PbBaS2 (space group R-3m, no. 166) (uniaxially strained by -3% along [11-20]) was studied in GW (G0W0@PBE), where its calculated smallest direct gap equals 2.501 eV.
Within PW91, InCuF4 (space group Cmmm, no. 65) (remark: doubtful: it includes the strain energy of another functional's geometry) is found to have a formation energy of -1.95 eV per atom.
When TiCaO3 (Pnma) is measured, the volume is 11.18 Å³/atom (diffraction). TiCaO3 (space group R3m, no. 160) was studied in MACE-MPA-0 (machine-learned potential), where its volume equals 12.0 Å³ per atom.
AlInCdO4 (space group R3m, no. 160) (+0.75% (0001) biaxial strain) was studied in GGA-PBEsol, where its lattice constant a equals 3.346 Å, its lattice constant c equals 26.82 Å, its density equals 6.097 g/cm³, its mean distance to the nearest neighbour equals 1.999 Å, its shortest distance from In to its first shell of neighbours equals 2.179 Å and its longest distance from In to its first shell of neighbours equals 2.218 Å.
Within Stillinger-Weber (force field), ZnCd5SSe5 (space group Pm, no. 6) is found to have a lowest optical phonon at the zone centre (negative if imaginary) of 62.20 cm⁻¹.
ordered In0.5Al0.5N (space group P3m1, no. 156) (uniaxially strained by +1.5% along [0001]) was studied in CHGNet 0.3.0+D3(BJ) (machine-learned potential), where its volume equals 13.0 Å³ per atom.
GaIn2As3 (space group P3m1, no. 156) ((0001) in-plane biaxial strain of +4.5%, no out-of-plane cell relaxation) was studied in WC (remark: doubtful: the gap is so narrow that the bands may be crossed or inverted), where its calculated band gap equals 0.06 eV.
GaTi2 (space group P6_3/mmc, no. 194) was studied in PW91, where its density of states within about 0.2 eV of the Fermi level equals 1.205 states/eV per atom.
Within DFT-LDA, CdAuYMg (space group F-43m, no. 216) is found to have a density of states within about 0.2 eV of the Fermi level of 0.514 states/eV per atom and a mean Fermi velocity of 6.387 10⁵ m/s.
Within GGA-PBE, Au2CaO4 (space group I4_1/a, no. 88) (constrained to the SrAu2O4 lattice) is found to have an electron effective mass of 3.05 electron masses.
ZnMg2O3 (space group P-3m1, no. 164) (uniaxially strained by -0.5% along [0001]) was studied in rigid-ion Morse (force field), where its energy relative to the unstrained cell equals 0.201 meV/atom and its uniaxial stress, positive in tension equals -1.373 GPa.
Within RPBE, Ga3AsSb2 (space group Imm2) (remark: without LO-TO splitting) is found to have a highest zone-center phonon of 235 cm⁻¹.
ordered Ba0.5Sr0.5Sn0.75Si1.25 (space group Cm, no. 8) (-1% (001) biaxial strain) was studied in GGA-PBE, where its volume equals 28.6 Å³ per atom.
Ga5InN6 (space group Cm, no. 8) (-1% (001) biaxial strain) was studied in HSE06@PBE, where its calculated band gap equals 2.27 eV.
Al3LaO6 (space group R3, no. 146) (constrained to the InAl3O6 lattice) was studied in GGA-PBE, where its mean distance to the nearest neighbour equals 1.913 Å and its mean distance from the La site to its 6 nearest neighbours equals 2.463 Å.
Co2GeSi (space group P21) (-1.6% biaxial strain in the (100) plane) was studied in GGA-PBE, where its longest distance from Si to its first shell of neighbours equals 2.852 Å and its strain normal to the (100) plane equals 1.531 %.